First-principles data

Task: estimate the r2SCAN+rVV10 result for orthorhombic TiAg5 (space group Cmmm).
Answer: mean density of states in a window of roughly ±0.2 eV centred on EF 0.513 states/eV per atom, spin polarization near EF 18.87 % and max. atomic spin moment ms 1.280 μB

Task: estimate the DFT (PBEsol) result for Mg2TaO3 (space group P-3m1).
Answer: mean density of states in a window of roughly ±0.2 eV centred on EF 0.147 states/eV per atom

Q: What does r2SCAN meta-GGA give for orthorhombic MoIrCu2Al2 (space group Fmm2)?
A: The mean density of states in a window of roughly ±0.2 eV centred on EF is 0.539 states/eV per atom.

Task: estimate the r2SCAN meta-GGA result for tetragonal Sc4BSb2 (space group I4/mmm) (-1% biaxial strain in the (100) plane).
Answer: mean density of states in a window of roughly ±0.2 eV centred on EF 0.647 states/eV per atom, E_strain 2.832 meV per atom and mean in-plane stress σ∥ (positive = tensile) -2.085 GPa

Q: What does MS-PBEl give for cubic Rh7Li (space group Fm-3m)?
A: The mean density of states in a window of roughly ±0.2 eV centred on EF is 1.070 states/eV per atom.

Task: estimate the rev-vdW-DF2 result for tetragonal Sc4ZrCd5 (space group P4/mmm).
Answer: mean density of states in a window of roughly ±0.2 eV centred on EF 1.109 states/eV per atom

Q: What does r2SCAN-L give for cubic Nb3Cu (space group Pm-3n)?
A: The mean density of states in a window of roughly ±0.2 eV centred on EF is 1.403 states/eV per atom.

Q: What does N12-SX give for tetragonal TaNbSe (space group P4mm)?
A: The mean density of states in a window of roughly ±0.2 eV centred on EF is 0.453 states/eV per atom.

Q: What does DFT (PBEsol) give for tetragonal NbPt2Al3 (space group P4/mmm)?
A: The mean density of states in a window of roughly ±0.2 eV centred on EF is 0.429 states/eV per atom, the G_Hill is 57.04 GPa, the Hill-averaged Young's modulus is 155.0 GPa, the elastic modulus C11 is 238.3 GPa, the elastic modulus C12 is 152.6 GPa and the elastic modulus C13 is 157.5 GPa.

Q: What does r2SCAN meta-GGA give for trigonal CoAu4Cu5 (space group P3m1)?
A: The mean density of states in a window of roughly ±0.2 eV centred on EF is 0.406 states/eV per atom, the spin polarization near EF is -29.80 % and the max. atomic spin moment ms is 2.040 μB.

Task: estimate the HSE12 result for monoclinic Lu3ScGe4 (space group Cm).
Answer: mean density of states in a window of roughly ±0.2 eV centred on EF 0.340 states/eV per atom

Task: estimate the r2SCAN meta-GGA result for Ga3AsTe3 (space group R3m) (at 3 GPa).
Answer: mean density of states in a window of roughly ±0.2 eV centred on EF 0.160 states/eV per atom

Task: estimate the rSCAN result for CuAl (space group Pm-3m).
Answer: mean density of states in a window of roughly ±0.2 eV centred on EF 0.290 states/eV per atom and average vF 9.085 10⁵ m/s

Task: estimate the r2SCAN meta-GGA result for orthorhombic Ti5Cr (space group Cmmm).
Answer: mean density of states in a window of roughly ±0.2 eV centred on EF 1.119 states/eV per atom

Q: What does DFT-LDA give for trigonal TiNbAlC (space group P-3m1)?
A: The mean density of states in a window of roughly ±0.2 eV centred on EF is 0.298 states/eV per atom.

Q: What does DFT-LDA give for PdNb2Se6 (space group C2/m)?
A: The mean density of states in a window of roughly ±0.2 eV centred on EF is 0.552 states/eV per atom.

Q: What does DFT (PBEsol) give for CsCl-type iron monosilicide?
A: The mean density of states in a window of roughly ±0.2 eV centred on EF is 0.353 states/eV per atom.

Task: estimate the HSE06 hybrid DFT result for tetragonal OsAl2B2 (space group P4/mbm) (on the lattice of FeAl2B2).
Answer: mean density of states in a window of roughly ±0.2 eV centred on EF 0.155 states/eV per atom

Q: What does HSE06 hybrid DFT give for tetragonal Ba2HfTaO6 (space group P4/mmm) (+2% biaxial strain in the (110) plane)?
A: The mean density of states in a window of roughly ±0.2 eV centred on EF is 0.169 states/eV per atom.

Q: What does HSE06 hybrid DFT give for hexagonal Cu2Bi (space group P6_3/mmc)?
A: The mean density of states in a window of roughly ±0.2 eV centred on EF is 0.285 states/eV per atom.

Q: What does AM05 give for hexagonal FeGe (space group P6/mmm) (+0.8% uniaxial strain along [11-20])?
A: The mean density of states in a window of roughly ±0.2 eV centred on EF is 0.854 states/eV per atom, the spin polarization near EF is -59.04 % and the max. atomic spin moment ms is 1.386 μB.
Measurements on unstrained FeGe (P6/mmm) find an ordered moment of 1.6 μB (single crystal, for Fe, 4.2 K, single-crystal neutron diffraction).

Q: What does optB88-vdW give for rhombohedral LaZrP2 (space group R-3m)?
A: The mean density of states in a window of roughly ±0.2 eV centred on EF is 0.427 states/eV per atom and the average vF is 5.623 10⁵ m/s.

Task: estimate the DFT-LDA result for cubic Mo6NiGa (space group Pm-3).
Answer: mean density of states in a window of roughly ±0.2 eV centred on EF 0.699 states/eV per atom

Q: What does DFT-LDA give for B2 RhGa (space group Pm-3m)?
A: The mean density of states in a window of roughly ±0.2 eV centred on EF is 0.420 states/eV per atom and the average vF is 4.462 10⁵ m/s.

Task: estimate the GFN1-xTB (tight binding) result for rhombohedral C2GeSi (space group R3m) (at 8 GPa).
Answer: mean density of states in a window of roughly ±0.2 eV centred on EF 0.329 states/eV per atom

Task: estimate the WC result for AgPd5Cd2 (space group I4/mmm).
Answer: mean density of states in a window of roughly ±0.2 eV centred on EF 0.634 states/eV per atom

Q: What does r2SCAN meta-GGA give for tetragonal TaV7 (space group I4/mmm)?
A: The mean density of states in a window of roughly ±0.2 eV centred on EF is 1.681 states/eV per atom.

Task: estimate the HSE06 hybrid DFT result for tetragonal YPd2Pb2 (space group I4/mmm).
Answer: mean density of states in a window of roughly ±0.2 eV centred on EF 0.409 states/eV per atom

Q: What does DFT (PBEsol) give for hexagonal U3RuRh2Sn3 (space group P-6) (+1.5% biaxial strain in the (0001) plane, other dimensions held)?
A: The mean density of states in a window of roughly ±0.2 eV centred on EF is 1.939 states/eV per atom, the spin polarization near EF is 86.41 %, the max. atomic spin moment ms is 1.873 μB, the E_strain is 8.352 meV per atom and the mean in-plane stress σ∥ (positive = tensile) is 4.332 GPa.

Task: estimate the DFT-LDA result for tetragonal CuInOTe (space group P4/nmm).
Answer: mean density of states in a window of roughly ±0.2 eV centred on EF 0.357 states/eV per atom

Q: What does r2SCAN+D3(BJ) give for Sr2CuO3 (space group Immm) (+3% biaxial strain in the (100) plane)?
A: The mean density of states in a window of roughly ±0.2 eV centred on EF is 0.122 states/eV per atom.

Q: What does v2-sregTM give for Y4SeO2 (space group R-3m) (+0.5% biaxial strain in the (11-20) plane)?
A: The mean density of states in a window of roughly ±0.2 eV centred on EF is 0.479 states/eV per atom.